[DFT-PBEsol] Na2VNbO6 [Fm-3m]: volume = 11 Å³ per atom
[SevenNet-0 (machine-learned potential)] Al2As5GaSc2 [Imm2, No. 44]: volume = 25 Å³ per atom
[Stillinger-Weber (force field)] CdHgTe2 [P3m1, No. 156]: volume = 34 Å³ per atom
[DFT-PBEsol] rock-salt SnP [Fm-3m]: volume = 21 Å³ per atom
[PET-OMAD-S (machine-learned potential)] AlIn3P4 [R3m, No. 160]: volume = 24 Å³ per atom
[DFT-PBEsol] BiCuNi3Sn2 [Cm, No. 8], +2% uniaxial strain along [001]: volume = 17 Å³ per atom
[SevenNet-0 (machine-learned potential)] KNi2Se2 [I4/mmm, No. 139]: volume = 21 Å³ per atom [measured: volume 20.49 Å³/atom (300 K, diffraction)]
[MACE-MPA-0 (machine-learned potential)] AsSb [C2, No. 5] (remark: doubtful: it relaxed to a cell whose proportions differ from the given one's by over 8%): volume = 28 Å³ per atom [measured: AsSb (R-3m): volume 25.35 Å³/atom (diffraction)]
[MACE-MPA-0 (machine-learned potential)] Cd2MnSeTe2 [Imm2, No. 44], -1% biaxial strain in the (001) plane: volume = 33 Å³ per atom
[DFT-PBEsol] CoFeMn [I4mm, No. 107] (remark: doubtful): volume = 10 Å³ per atom
[MACE-MPA-0+D3(BJ) (machine-learned potential)] SSeSn [P2/m, No. 10], +1% uniaxial strain along [001]: volume = 24 Å³ per atom
[PET-OMat-S (machine-learned potential)] GeNb2Si5V [I4mm, No. 107], at 6 GPa: volume = 14 Å³ per atom
[DFT-PBEsol] Mn [Fm-3m, No. 225], started as Fmmm: volume = 10 Å³ per atom [measured: Mn (I-43m): volume 12.20 Å³/atom (diffraction)]
[DFT (r2SCAN)] GeHfO4 [P-3m1, No. 164], P3m1 order with 38% unlike pairs: volume = 25 Å³ per atom [measured: GeHfO4 (I41/a): volume 10.34 Å³/atom (diffraction)]
[DFT-PBE] Au2Bi [Fd-3m, No. 227], at 0.5 GPa: volume = 22 Å³ per atom [measured: Au2Bi (Fd-3m) at ambient pressure: volume 20.87 Å³/atom (diffraction)]
[SevenNet-l3i5 (machine-learned potential)] AsGaIn4P4 [Cm, No. 8], +1% biaxial strain in the (001) plane: volume = 26 Å³ per atom